{"formula": "CuInSnSe4", "sg": "I-4, no. 82", "xc": "DD-r²SCANH with spin-orbit coupling", "theoretical Eg [eV]": 1.22, "experimental value": "CuInSnSe4 (tetragonal): band gap 0.71 eV"}
{"formula": "YSb3Te6", "sg": "P21/m, no. 11", "xc": "r²SCAN+rVV10", "theoretical Eg [eV]": 0.47}
{"formula": "Ag2GeS3", "sg": "Cmc21, no. 36", "xc": "DD-RSH-CAM with spin-orbit coupling", "theoretical Eg [eV]": 2.04, "experimental value": "band gap 2.04 eV (powder, UV-vis diffuse reflectance)"}
{"formula": "BaAgSeF", "sg": "P4/nmm", "xc": "HSE06", "theoretical Eg [eV]": 2.27}
{"formula": "SbSe2", "sg": "C2/m, no. 12", "xc": "optB86b-vdW", "theoretical Eg [eV]": 0.51}
{"formula": "NaMgSb", "sg": "P4/nmm, no. 129", "xc": "HSE06", "theoretical Eg [eV]": 1.59}
{"formula": "pseudowollastonite-type SrSiO3", "xc": "DD-r²SCANH with spin-orbit coupling", "theoretical Eg [eV]": 8.60}
{"formula": "Li3Ga14", "sg": "R3m, no. 160", "xc": "r²SCAN+rVV10", "theoretical Eg [eV]": 0.00}
{"formula": "Cd4Te3O11(TeO3)", "sg": "P-1, no. 2", "xc": "HSE06", "theoretical Eg [eV]": 3.73}
{"formula": "Ge4Se9", "sg": "Pca21, no. 29", "xc": "DD-RSH-CAM with r²SCAN's spin-orbit coupling", "theoretical Eg [eV]": 2.76}
{"formula": "Na4Bi2O5", "sg": "P-1, no. 2", "xc": "HSE06", "theoretical Eg [eV]": 3.28}
{"formula": "MgHg2Se2S", "sg": "Cmc21, no. 36", "xc": "HSE06", "theoretical Eg [eV]": 1.25}
{"formula": "Al2TeS5", "sg": "P1", "xc": "G0W0 with spin-orbit coupling", "theoretical Eg [eV]": 3.02}
{"formula": "CaYCu4Si4", "sg": "P4/mmm", "xc": "r²SCAN", "theoretical Eg [eV]": 0.00}
{"formula": "Ba3Bi4O12", "sg": "Im-3m, no. 229", "xc": "r²SCAN", "theoretical Eg [eV]": 0.00}
{"formula": "YAlGeO5", "sg": "Pbam, no. 55", "xc": "HSE06", "theoretical Eg [eV]": 6.06}